Calculated properties

## intermetallic RuPtNi<sub>3</sub>Al<sub>5</sub> (P4mm)
vdW-DF2 results
remark: doubtful: it includes the strain energy of another functional's geometry
formation energy: -0.67 eV per atom

## ZnAl<sub>2</sub>SiAs<sub>4</sub> (I-42m)
rVV10 results
formation energy: -0.33 eV per atom

## zirconium niobium tantalum germanide Zr<sub>2</sub>Nb<sub>3</sub>TaGe<sub>4</sub> (Pm)
SevenNet-l3i5 (machine-learned potential) results
formation energy: -0.57 eV per atom

## intermetallic MgSc<sub>5</sub>Pt<sub>4</sub> (P4/mmm)
mBEEF results
remark: doubtful: it includes the strain energy of another functional's geometry
formation energy: -1.10 eV per atom

## Ti2Nb2CN3 (C2/m)
r2SCAN results
formation energy: -1.40 eV per atom

## Y<sub>3</sub>In<sub>3</sub>SeS<sub>5</sub> (Cm)
r2SCAN results
formation energy: -1.62 eV per atom

## Ga7Te10 (R32)
HSE06 results
remark: doubtful: it includes the strain energy of another functional's geometry
formation energy: -0.43 eV per atom
experiment: formation enthalpy = -958 kJ/mol (relying on a tabulated enthalpy of Ga₂Te₃, at 298 K, by the electromotive force method)

## indium gallium aluminum arsenide InGa<sub>2</sub>AlAs<sub>4</sub> (I-4)
TM results
remark: doubtful: it includes the strain energy of another functional's geometry
formation energy: -0.29 eV per atom

## K<sub>3</sub>F<sub>2</sub>Br (Immm)
rev-vdW-DF2 results
remark: doubtful: it includes the strain energy of another functional's geometry
formation energy: -2.53 eV per atom

## Mg<sub>3</sub>ZnHgSTe<sub>4</sub> (Cm)
PBEsol results
formation energy: -0.62 eV per atom

## sodium tantalum vanadium selenide Na<sub>2</sub>TaVSe<sub>4</sub> (P-6m2)
r2SCAN results
formation energy: -1.05 eV per atom

## PbSbO2I (Cmcm)
r2SCAN+rVV10 results
formation energy: -1.35 eV per atom

## intermetallic Rh<sub>7</sub>Pt<sub>5</sub> (C2/m)
PBEsol results
formation energy: -0.02 eV per atom

## HfTiS<sub>2</sub>Se<sub>2</sub> (C2/m), 2D sheet, 1 layer
r2SCAN results
remark: doubtful: it includes the strain energy of another functional's geometry
formation energy: -1.52 eV per atom

## Nb4CoNi7 (P-3m1)
PBEsol results
formation energy: -0.21 eV per atom

## intermetallic Fe<sub>5</sub>PtPd<sub>4</sub> (P4/mmm)
HSE06 results
remark: doubtful: it includes the strain energy of another functional's geometry
formation energy: -0.38 eV per atom